Calculated properties

- TiSn2Se6 (C2/m), sheet, 2 layers: PBE+D3(BJ) work function 5.64 eV
- Ge<sub>5</sub>Si<sub>7</sub> (Cm, monoclinic), neutral vacant Si site (site 2 of 7), supercell of 36 atoms: DFT-LDA (remark: doubtful) net spin moment of the cell 0.333 μB, largest spin moment on one atom 0.168 μB
- NaLiNb4O10 (C2/m): DFT (PBEsol) mean distance from Na to its 12 nearest neighbours 2.797 Å, mean distance from Li to its 12 nearest neighbours 2.793 Å
- cubic GaMo<sub>4</sub>S<sub>8</sub>: DFT (PBEsol) lattice constant a 9.665 Å, density 5.223 g/cm³, mean distance to the nearest neighbour 2.315 Å, shortest distance between two atoms 2.280 Å [observed: a = 9.73 Å (single crystal, X-ray diffraction)]
- Ge<sub>3</sub>Si<sub>3</sub>N<sub>8</sub> (Imm2, orthorhombic), substitutional Ga on the Ge site (6-fold site), substituted fraction x = 1/6: hybrid DFT (HSE06) calculated widest gap near the Fermi level 2.501 eV, calculated gap between filled and empty levels 0.000 eV, net spin moment of the cell 1 μB, largest spin moment on one atom 0.128 μB
- Mg2Zn3S5 (Cm), Se substituting for S (site 1 of 5), 1 in 15: HSE06@PBE calculated widest gap near the Fermi level 3.437 eV, calculated gap between filled and empty levels 3.437 eV
- orthorhombic HfNbO4(010) surface (No. 59), 3.6 Å thin film: DFT (PBE) mean distance to the nearest neighbour 1.986 Å, distance between the film's outermost nuclei 2.080 Å, shortest distance between two atoms 1.959 Å
- beta-H<sub>2</sub>CdO<sub>2</sub>, neutral vacant H site, supercell of 30 atoms: hybrid DFT (HSE06) (remark: doubtful) calculated widest gap near the Fermi level 2.162 eV [observed: H2CdO2 (P-3m1): band gap = 4.45 eV (nanostructure, 40 nm, optical absorption)]